Formula & Space group & Case & Method & Remark & Result & lab value \\
\hline
BiAsO4 & Pbcn & - & DFT (LDA) & - & volume 12.8 Å^3/atom & BiAsO4 (P21/c): volume = 13.35 Å³/atom (diffraction) \\
orthorhombic Al1 In3 N4 & Amm2 & - & DFT-r2SCAN & - & lowest ω_opt(Γ) (< 0 if imaginary) 85.87 cm^-1; average lattice thermal conductivity at 300 K 62.93 W m⁻¹ K⁻¹; Tr(κL)/3 at 300 K with zero isotopic mass variance 63.45 W m⁻¹ K⁻¹ & - \\
tetragonal Au4 Ti1 & I4/m & +2.4% isotropic strain within the (110) plane & r2SCAN+D3(BJ)-ATM & - & calculated band gap 0.00 eV & - \\
orthorhombic aluminum orthoniobate & Cmmm & - & SCAN+rVV10 & - & me* 0.91 m₀ & - \\
zincblende cadmium monoxide & - & - & DFT-PBEsol & - & compression modulus 105 GPa & CdO (monteponite, Fm-3m): bulk modulus = 148 GPa (isothermal) \\
tetragonal Fe1 La3 Sb1 & P4mm & - & DFT-HSE06 & - & lowest ω_opt(Γ) (< 0 if imaginary) 63.66 cm^-1 & - \\
monoclinic Be1 Cu1 Ga1 Se3 & Cm & - & DFT-HSE06 & - & calculated band gap 1.81 eV & - \\
γ-GaSe & R3m & -2% uniaxial strain along [1-100] & HSE06+D3 & without LO-TO splitting & highest phonon wavenumber at q = 0 (without LO–TO splitting) 314 cm^-1 & unstrained GaSe (γ, R3m): highest zone-centre phonon = 307.4 cm⁻¹ (single crystal, 298 K, A1 mode, Raman scattering) \\
orthorhombic B4 V1 & Immm & - & AM05 & - & density of states N(E) averaged over approximately EF ± 0.2 eV 0.306 states/eV per atom & - \\
tetragonal Al1 In1 Se4 Sr1 & P4/nbm & - & PET-MAD-S 1.6 (machine-learned potential) & - & enthalpy of formation -1.35 eV atom⁻¹ & - \\
tetragonal Cu1 Ni1 Zr1 & I4mm & - & MACE-MPA-0 (machine-learned potential) & - & compression modulus 130 GPa & - \\
orthorhombic Cd4 Mg1 S2 Se3 & Imm2 & +3% isotropic strain within the (001) plane & DFT-PBEsol & without LO-TO splitting & highest phonon wavenumber at q = 0 (without LO–TO splitting) 322 cm^-1 & - \\